Crystal & Symmetry & Case & Functional & Result & experiment \\
\hline
rock-salt SnTe & Fm-3m & at 6 GPa & DFT (PBEsol) & lattice constant a 6.078 Å; density 7.288 g/cm³; mean distance to the nearest neighbour 3.039 Å; shortest distance from Sn to its first shell of neighbours 3.039 Å; longest distance from Sn to its first shell of neighbours 3.039 Å; change in volume -9.630 % & SnTe (Fm-3m) at ambient pressure: density 6.15 g/cm³ (solid at the melting point); SnTe (fcc, Fm-3m) at ambient pressure: a = 6.313 Å (298 K) \\
Cr₃Si & Pm3̄n & - & DFT (PBEsol) & lattice constant a 4.464 Å; density 6.872 g/cm³; mean distance to the nearest neighbour 2.298 Å & a = 4.555 Å (A15), density 6.46 g/cm³ (X-ray density) \\
NiCuAl & I4mm & - & DFT (PBEsol) & lattice constant a 2.918 Å; lattice constant c 8.242 Å; density 7.061 g/cm³; mean distance to the nearest neighbour 2.454 Å & - \\
δ-AuSn & P6₃/mmc & (112̄0) in-plane biaxial strain of -1.6% & DFT (PBEsol) & lattice constant a 4.305 Å; lattice constant c 5.446 Å; density 11.79 g/cm³; mean distance to the nearest neighbour 2.784 Å; shortest distance from Au to its first shell of neighbours 2.723 Å; longest distance from Au to its first shell of neighbours 2.857 Å & unstrained AuSn (hP4, P63/mmc): a = 4.322, c = 5.523 Å; unstrained AuSn (δ, NiAs type, P63/mmc): density 11.74 g/cm³ \\
CaMg₂As₂ & P3̄m1 & P = 1 GPa & DFT (PBEsol) & lattice constant a 4.315 Å; lattice constant c 6.987 Å; density 3.516 g/cm³; mean distance to the nearest neighbour 2.707 Å; shortest distance from As to its first shell of neighbours 2.627 Å; longest distance from As to its first shell of neighbours 3.026 Å & CaMg2As2 (Al2CaSi2 type, P-3m1) at ambient pressure: density 3.4 g/cm³ (X-ray density); CaMg2As2 (P-3m1) at ambient pressure: a = 4.34, c = 7.13 Å (diffraction) \\
wurtzite InN & P63mc & +4.5% biaxial strain in the (0001) plane & DFT (PBEsol) & lattice constant a 3.690 Å; lattice constant c 5.483 Å; density 6.617 g/cm³; mean distance to the nearest neighbour 2.180 Å; shortest distance from In to its first shell of neighbours 2.180 Å; longest distance from In to its first shell of neighbours 2.203 Å & unstrained InN (P63mc): a = 3.533, c = 5.693 Å (300 K); unstrained InN (wurtzite, P63mc): density 6.78 g/cm³ \\
fcc Ag & - & - & DFT (PBEsol) & lattice constant a 4.053 Å; density 10.77 g/cm³; mean distance to the nearest neighbour 2.866 Å; shortest distance from Ag to another atom 2.866 Å & a = 4.079 Å (fcc, X-ray diffraction), density 10.492 g/cm³ (polycrystal, 293 K, vacuum-distilled) \\
BeZnSeTe & P3m1 & (0001) in-plane biaxial strain of -1% & DFT (PBEsol) & lattice constant a 3.921 Å; lattice constant c 6.550 Å; density 5.351 g/cm³; mean distance to the nearest neighbour 2.320 Å; shortest distance from Be to its first shell of neighbours 2.219 Å; longest distance from Be to its first shell of neighbours 2.415 Å & - \\
SiC & P3m1 & +1% uniaxial deformation along [11̄00] & DFT (PBEsol) & lattice constant a 3.105 Å; lattice constant c 7.829 Å; density 3.074 g/cm³; mean distance to the nearest neighbour 1.799 Å; shortest distance from Si to its first shell of neighbours 1.887 Å; longest distance from Si to its first shell of neighbours 1.914 Å & unstrained SiC (2H wurtzite, P63mc): density 3.2 g/cm³ (single crystal, X-ray density, X-ray diffraction) \\
ε-HfH₂ & - & - & r2SCAN meta-GGA & lattice constant a 3.457 Å; lattice constant c 4.298 Å; density 11.67 g/cm³; mean distance to the nearest neighbour 2.035 Å & a = 4.882 Å (tetragonal, 298 K, face-centred tetragonal cell), density 11.37 g/cm³ (tetragonal, 298 K) \\
NaSbF₆ & Fm3̄m & P = 3 GPa & r2SCAN meta-GGA & lattice constant a 8.058 Å; density 3.285 g/cm³; mean distance to the nearest neighbour 1.915 Å; shortest distance from F to its first shell of neighbours 1.882 Å; longest distance from F to its first shell of neighbours 1.882 Å & NaSbF6 (cubic, Fm-3m) at ambient pressure: a = 8.201 Å (single crystal) \\
Ni2GeSi & Pmm2 & - & DFT (PBEsol) & lattice constant a 3.075 Å; lattice constant b 3.305 Å; lattice constant c 4.742 Å; density 7.516 g/cm³; mean distance to the nearest neighbour 2.337 Å & - \\
Zr₃TiN₄ & Cmmm & - & DFT (PBEsol) & lattice constant a 6.321 Å; lattice constant b 8.953 Å; lattice constant c 3.170 Å; density 6.989 g/cm³; mean distance to the nearest neighbour 2.214 Å & - \\
face-centered cubic Pb & - & - & DFT (PBEsol) & lattice constant a 4.938 Å; density 11.43 g/cm³; mean distance to the nearest neighbour 3.491 Å; mean distance from Pb to its 12 nearest neighbours 3.491 Å & a = 4.95 Å (polycrystal, 298 K, X-ray powder diffraction), density 11.3 g/cm³ (fc cubic, 293 K) \\
delafossite CuInO2 & R-3m & at 6 GPa & DFT (PBEsol) & lattice constant a 3.230 Å; lattice constant c 17.22 Å; density 6.734 g/cm³; mean distance to the nearest neighbour 1.891 Å; shortest distance from In to its first shell of neighbours 2.147 Å; longest distance from In to its first shell of neighbours 2.147 Å & CuInO2 (delafossite, R-3m) at ambient pressure: a = 3.292, c = 17.388 Å \\
C54 TiSi2 & Fddd & at 12 GPa & DFT (PBEsol) & lattice constant a 4.647 Å; lattice constant b 7.961 Å; lattice constant c 8.354 Å; density 4.472 g/cm³; mean distance to the nearest neighbour 2.475 Å; shortest distance from Ti to its first shell of neighbours 2.486 Å & TiSi2 (Fddd): a = 4.8, b = 8.268, c = 8.552 Å (diffraction, on the paper's own axes); TiSi2 (orthorhombic, Fddd) at ambient pressure: density 4.15 g/cm³ (theoretical density) \\
antiperovskite MgCNi₃ & - & P = 3 GPa & DFT (PBEsol) & lattice constant a 3.753 Å; density 6.671 g/cm³; mean distance to the nearest neighbour 2.032 Å; shortest distance from Mg to its first shell of neighbours 2.654 Å; longest distance from Mg to its first shell of neighbours 2.654 Å; change in volume -1.489 % & MgCNi3 (Pm-3m) at ambient pressure: a = 3.812 Å (powder) \\
Ta & Im-3m & - & DFT (PBEsol) & lattice constant a 3.282 Å; density 17.00 g/cm³; mean distance to the nearest neighbour 2.842 Å; shortest distance from Ta to its first shell of neighbours 2.842 Å; longest distance from Ta to its first shell of neighbours 2.842 Å & a = 3.303 Å (cubic), density 16.6 g/cm³ (bulk) \\
NiAs-type ScTe & P6₃/mmc & +2.4% uniaxial deformation along [0001] & DFT (PBEsol) & lattice constant a 3.999 Å; lattice constant c 7.106 Å; density 5.823 g/cm³; mean distance to the nearest neighbour 2.913 Å; shortest distance from Te to its first shell of neighbours 2.913 Å; longest distance from Te to its first shell of neighbours 2.913 Å & unstrained ScTe (NiAs type, P63/mmc): a = 4.12, c = 6.748 Å; unstrained ScTe (hexagonal, P63/mmc): density 5.65 g/cm³ (298 K) \\
Ba & Im3̄m & - & DFT (PBEsol) & lattice constant a 4.876 Å; density 3.933 g/cm³; mean distance to the nearest neighbour 4.223 Å; shortest distance from Ba to another atom 4.223 Å & a = 5.013 Å (bcc), density 3.62 g/cm³ (cubic) \\
cuprite (Cu₂O) & - & - & DFT (PBEsol) & lattice constant a 4.232 Å; density 6.270 g/cm³; mean distance to the nearest neighbour 1.832 Å; shortest distance from O to its first shell of neighbours 1.832 Å; longest distance from O to its first shell of neighbours 1.832 Å & a = 4.27 Å (cuprite, 299 K), density 6.14 g/cm³ (298 K) \\
KO₃Br & R3m & (0001) in-plane biaxial strain of +3.6% & r2SCAN meta-GGA & lattice constant a 6.170 Å; density 3.215 g/cm³; mean distance to the nearest neighbour 1.927 Å; shortest distance from K to its first shell of neighbours 2.941 Å; longest distance from K to its first shell of neighbours 3.136 Å; strain normal to the (0001) plane -4.227 % & unstrained KO3Br (R3m): a = 6.014, c = 8.156 Å, density 3.27 g/cm³ \\
AlBP₂ & R3m & +1% uniaxial deformation along [112̄0] & DFT (PBEsol) & lattice constant a 3.510 Å; lattice constant c 17.85 Å; density 2.594 g/cm³; mean distance to the nearest neighbour 2.077 Å; shortest distance from B to its first shell of neighbours 1.966 Å; longest distance from B to its first shell of neighbours 2.126 Å & - \\
wurtzite CdSe & P6₃mc & - & DFT (PBEsol) & lattice constant a 4.308 Å; lattice constant c 7.031 Å; density 5.625 g/cm³; mean distance to the nearest neighbour 2.636 Å; shortest distance from Cd to another atom 2.636 Å & a = 4.299, c = 7.015 Å (300 K), density 5.66 g/cm³ (cadmoselite, wurtzite type, X-ray density) \\